r2SCAN+D3(BJ) run on Hf2ZrTiSe8 (C2/m), Bi substituting for Hf, 1 in 8 finished: cell parameter a = 12.19 Å, b lattice parameter = 7.481 Å, lattice constant c = 8.885 Å, avg. dopant–NN distance (6 neighbors) = 2.854 Å, change in average atomic volume = 0.437 %
DFT-PBEsol run on Ba5Ag3 (Fmmm, No. 69), Ag-site In (In_Ag) (10-fold site), on 1 of 12 sublattice sites finished: cell parameter a = 12.33 Å, b lattice parameter = 12.36 Å, lattice constant c = 16.20 Å, avg. dopant–NN distance (10 neighbors) = 3.754 Å, change in average atomic volume = 0.606 %
DFT-r2SCAN run on ScBiO4 (Cmmm, No. 65), Sc-site Cd (Cd_Sc), on 1 of 4 sublattice sites finished: cell parameter a = 6.777 Å, b lattice parameter = 7.026 Å, lattice constant c = 3.309 Å, avg. dopant–NN distance (6 neighbors) = 2.205 Å, change in average atomic volume = 1.945 %
DFT-r2SCAN run on Ni3AgAl4 (P4/mmm), Co substituting for Ni (site 1 of 2), 1 in 12 finished: cell parameter a = 2.872 Å, lattice constant c = 12.42 Å, avg. dopant–NN distance (8 neighbors) = 2.466 Å, change in average atomic volume = -0.188 %
DFT-HSE06 run on breyite (CaSiO3) (P-1), Bi substituting for Si (site 1 of 3), 1 in 6 finished: cell parameter a = 6.798 Å, b lattice parameter = 6.814 Å, lattice constant c = 9.112 Å, avg. dopant–NN distance (4 neighbors) = 2.093 Å, change in average atomic volume = 4.879 %
DFT-r2SCAN run on Ba2WO5 (Pnma), Co substituting for W, 1 in 4 finished: cell parameter a = 7.365 Å, b lattice parameter = 5.704 Å, lattice constant c = 11.46 Å, avg. dopant–NN distance (6 neighbors) = 1.875 Å, change in average atomic volume = -1.908 %
DFT-r2SCAN run on Y2Pd4GaGe3 (C222, No. 21), Ge-site Bi (Bi_Ge) (4-fold site), on 1 of 9 sublattice sites finished: cell parameter a = 5.981 Å, b lattice parameter = 5.976 Å, lattice constant c = 10.46 Å, avg. dopant–NN distance (4 neighbors) = 2.715 Å, change in average atomic volume = 2.548 %
DFT-PBEsol run on Pb4Sn2S3Se3 (P1, No. 1), Pb-site Ga (Ga_Pb) (site 4 of 4), on 1 of 8 sublattice sites finished: cell parameter a = 4.138 Å, b lattice parameter = 7.238 Å, lattice constant c = 11.11 Å, avg. dopant–NN distance (6 neighbors) = 2.885 Å, change in average atomic volume = -2.751 %
DFT-r2SCAN run on Zr2Ta3C5 (C2/m, No. 12), C-site Ge (Ge_C) (site 3 of 3), on 1 of 15 sublattice sites finished: cell parameter a = 5.648 Å, b lattice parameter = 3.261 Å, lattice constant c = 13.44 Å, avg. dopant–NN distance (6 neighbors) = 2.489 Å, change in average atomic volume = 3.878 %
DFT-r2SCAN run on Pt2Al3 (P-3m1, No. 164) finished: cell parameter a = 4.207 Å, lattice constant c = 5.194 Å, crystal density = 9.828 g/cc, ⟨dNN⟩ = 2.513 Å, separation of the closest pair of atoms = 2.496 Å [expt.: a = 4.207, c = 5.173 Å (Ni2Al3 type, powder XRD with LaB6 standard); Pt2Al3 (phase not stated): density = 9.862 g/cm³ (phase stable below 1794 K, X-ray)]
DFT-r2SCAN run on In3GaAs4 (P-4m2), Zn substituting for In (site 3 of 3), 1 in 12 finished: cell parameter a = 4.199 Å, lattice constant c = 24.11 Å, avg. dopant–NN distance (4 neighbors) = 2.470 Å, change in average atomic volume = -1.588 %
HSE06+D3 run on Hf3SnSe8 (P2/m, No. 10) finished: cell parameter a = 6.379 Å, b lattice parameter = 7.537 Å, lattice constant c = 6.512 Å, crystal density = 6.821 g/cc, ⟨dNN⟩ = 2.668 Å, lattice parameter β (conventional cell) = 90.00 deg
DFT-r2SCAN run on ZrNbZn6 (P4/mmm, No. 123), Zn-site Ag (Ag_Zn) (next to 4 Nb and 8 Zn), on 1 of 24 sublattice sites finished: cell parameter a = 4.001 Å, lattice constant c = 7.881 Å, avg. dopant–NN distance (12 neighbors) = 2.807 Å, change in average atomic volume = 0.973 %
DFT-PBEsol run on PdZnF4 (I-4), Cl substituting for F, 1 in 16 finished: cell parameter a = 6.402 Å, lattice constant c = 4.775 Å, avg. dopant–NN distance (2 neighbors) = 2.228 Å, change in average atomic volume = 5.408 %
DFT-r2SCAN run on PtRh2S4 (I41/amd, No. 141) finished: cell parameter a = 7.035 Å, lattice constant c = 9.697 Å
DFT-r2SCAN run on tantalum diphosphide (P-1, No. 2) finished: cell parameter a = 3.294 Å, b lattice parameter = 4.726 Å, lattice constant c = 6.800 Å, crystal density = 8.434 g/cc, ⟨dNN⟩ = 2.453 Å, mean bond length at the Ta site for 11-fold coordination = 2.757 Å [expt.: TaP2 (NbAs2 type, C2/m): density = 8.41 g/cm³]